Simulation summary

## MoSn₂ in I4/mcm, germanium on the tin site (GeSn), 1-in-16 replacement
rSCAN results
remark: doubtful: it includes the strain energy of another functional's geometry
substitution energy E_sub: 0.19 eV

## YZr₃N₄ in Pm-3m, scandium on the zirconium site (ScZr), 1-in-12 replacement
GGA-PBEsol results
N(E) within ~0.4 eV of EF: 0.281 states/eV per atom

## TiMoC in R3m, neutral C vacancy (site 2 of 2), 24-atom cell
TPSS results
N(E) within ~0.4 eV of EF: 0.751 states/eV per atom

## CdHg₂C₃N₆ in C2/m
r²SCAN results
V/N: 13.9 A^3/atom

## (110)-oriented V₂MoCr surface in Fm-3m, film 10.5 angstroms in thickness
HSE results
remark: doubtful: it includes the strain energy of another functional's geometry
surface energy γ: 3.09 J/m²

## (101)-oriented TlSe-type TlInTe₂ surface, film 8.1 angstroms in thickness
rev-vdW-DF2 results
ionization potential (IP): 4.95 eV

## Ca5RhPd4 in P4/mmm, (101) surface, 10.3 Å film
r²SCAN results
surface energy γ: 1.03 J/m²

## Ti₂TaCu₆ in P6/mmm
PET-MAD-S 1.6 (machine-learned potential) results
B0: 138 GPa

## In₂BiSe₄ in Imma, phosphorus on the selenium site (PSe) (next to 1 Bi and 3 In), 1-in-16 replacement
r²SCAN+SOC results
N(E) within ~0.4 eV of EF: 0.255 states/eV per atom

## LaYO₂ in R-3m, hafnium on the yttrium site (HfY), 1-in-7 replacement
GGA-PBEsol results
lattice parameter a: 3.816 Å
unit cell dimension c: 19.16 Å
avg. dopant–NN distance (2 neighbors): 2.010 Å
lattice volume change on a per-atom basis: -0.952 %

## Li₂Tl in Cmcm, silver on the thallium site (AgTl), 1-in-12 replacement
HSEsol results
N(E) within ~0.4 eV of EF: 0.252 states/eV per atom

## NpB₆ in P4/mmm, neutral neptunium vacancy (VNp), supercell of 28 atoms
GGA-PBEsol results
mean radial shift ⟨Δr⟩ of the defect's first neighbours (negative if inward): 0.002 Å
largest host-atom relaxation distance: 0.009 Å

## Hf4O in C2/c, Zr substituting for Hf (14-fold site), 1 in 24
PET-MAD-S 1.6 (machine-learned potential) results
substitution energy E_sub: -0.11 eV

## Mg2Ga in P63/mmc, (0001) surface, 7.2 Å film
HSE results
remark: doubtful
N(E) within ~0.2 eV of EF: 0.442 states/eV per atom

## Al₃GaSbAs₃ in R3m
LDA results
E_f: -0.33 eV atom⁻¹

## CoAsP in P21/c
HSE results
absorption edge at α = 10 μm⁻¹: 1.499 eV
R at 589 nm: 44.40 %
193 nm refractive index: 1.994
imaginary refractive index (193 nm): 2.767

## Sb6Se2Te7 in P1
HSE06+D3(BJ) results
calculated energy gap between occupied and unoccupied states: 0.190 eV

## ScAuAgGa, thin film exposing the (110) face, about 9 Å thick, with copper in place of the outermost silver
BEEF-vdW results
electron work function: 4.10 eV

## Hf5CN4 in C2/m, (110) surface, 6.0 Å film
HSE results
electron work function: 3.39 eV

## Ti3Co5Al2 in P4/mmm
r²SCAN results
remark: doubtful
V/N: 12.6 A^3/atom

## Ru₃RhPt in P3m1, palladium on the rhodium site (PdRh) (next to 6 Rh and 6 Ru), 25% Pd doping
r²SCAN+D3(BJ)-ATM results
N(E) within ~0.4 eV of EF: 1.040 states/eV per atom

## Na₄AgCl₅ in C2/m, selenium on the chlorine site (SeCl) (site 2 of 3), 1-in-15 replacement
optB88-vdW results
remark: doubtful: it includes the strain energy of another functional's geometry
substitution energy E_sub: 3.58 eV

## KGaPo2 in I4/mcm
GGA-PBEsol results
Hill shear modulus: 11.10 GPa
Young's modulus (Voigt–Reuss–Hill average): 27.95 GPa
stiffness matrix element C11: 30.81 GPa
stiffness matrix element C12: 13.73 GPa
stiffness matrix element C13: 9.11 GPa
stiffness matrix element C33: 50.74 GPa

## CuGeO3 in P21/c, (010) surface, 10.1 Å film
GGA-PBEsol results
remark: doubtful: two programs disagree under PBEsol
calculated Eg: 0.14 eV
lab value: bulk CuGeO3 (Pmma): optical gap 3.5 eV (roughly, at an unstated temperature, from the absorption edge)